Formula; Symmetry; experiment; Functional; Result
tetragonal Pb2SnCGe2; No. 119; -; DFT-PBEsol; "ρ_calc 7.359 g cm⁻³; mean NN distance 2.507 angstrom; a 4.155 angstrom; length of lattice vector c 18.05 angstrom; mean bond length between the Pb site and its 2 nearest neighbours 2.402 angstrom"
triclinic K6B2AsP3; No. 1; -; DFT-r2SCAN; "ρ_calc 1.989 g cm⁻³; mean NN distance 2.461 angstrom; a 6.472 angstrom; unit cell dimension b 6.490 angstrom; length of lattice vector c 9.061 angstrom; mean nearest-neighbor distance dNN(P) 1.768 angstrom"
tetragonal Na2RbBN2; No. 139; -; DFT-r2SCAN; "ρ_calc 3.003 g cm⁻³; mean NN distance 2.004 angstrom; a 4.346 angstrom; length of lattice vector c 9.973 angstrom; mean bond length between the Rb site and its 20 nearest neighbours 3.279 angstrom"
rhombohedral AgCo3NbTa; No. 160; -; DFT-r2SCAN; "ρ_calc 11.33 g cm⁻³; mean NN distance 2.526 angstrom; a 4.857 angstrom; length of lattice vector c 12.02 angstrom; mean bond length between the Ag site and its 6 nearest neighbours 2.445 angstrom"
wurtzite MgS; P63mc; MgS (Fm-3m): density 2.68 g/cm³ (pycnometry); DFT-r2SCAN; "ρ_calc 2.073 g cm⁻³; mean NN distance 2.446 angstrom; a 4.022 angstrom; length of lattice vector c 6.446 angstrom; S–neighbour distance averaged over the 4 closest atoms 2.448 angstrom"
rhombohedral RhNaF6; No. 148; a = 5.24, c = 14.62 Å (powder XRD); DFT-r2SCAN; "ρ_calc 3.813 g cm⁻³; mean NN distance 1.967 angstrom; a 7.229 angstrom; length of lattice vector c 6.924 angstrom; mean bond length between the Na site and its 12 nearest neighbours 2.735 angstrom"
trigonal ZnMg3S3Se; No. 156; -; DFT-r2SCAN; "ρ_calc 2.860 g cm⁻³; mean NN distance 2.425 angstrom; a 4.011 angstrom; length of lattice vector c 13.06 angstrom; mean bond length between the Mg site and its 4 nearest neighbours 2.474 angstrom"
Cd4As5P3; P2; -; DFT-r2SCAN; "ρ_calc 5.229 g cm⁻³; mean NN distance 2.435 angstrom; a 4.623 angstrom; unit cell dimension b 8.144 angstrom; length of lattice vector c 7.735 angstrom; β (conventional cell) 90.29 deg"
LiMgPdSn; F-43m; a = 6.412 Å (powder X-ray diffraction); DFT-r2SCAN; "ρ_calc 6.317 g cm⁻³; mean NN distance 2.797 angstrom; a 6.460 angstrom; mean bond length between the Pd site and its 8 nearest neighbours 2.797 angstrom"
monoclinic Hf2Al2O7; No. 12; -; DFT-HSE06; "ρ_calc 6.364 g cm⁻³; mean NN distance 1.802 angstrom; a 7.511 angstrom; unit cell dimension b 7.289 angstrom; length of lattice vector c 5.238 angstrom; β (conventional cell) 107.9 deg"
tetragonal AgCuNb4; No. 99; -; DFT-PBEsol; "ρ_calc 9.108 g cm⁻³; mean NN distance 2.756 angstrom; Cu–neighbour distance averaged over the 9 closest atoms 2.735 angstrom; Ag–neighbour distance averaged over the 9 closest atoms 2.761 angstrom"
tetragonal InAgTiZr; No. 99; -; DFT-PBEsol; "ρ_calc 7.993 g cm⁻³; mean NN distance 2.890 angstrom; a 3.042 angstrom; length of lattice vector c 8.121 angstrom; mean bond length between the Ag site and its 12 nearest neighbours 2.948 angstrom"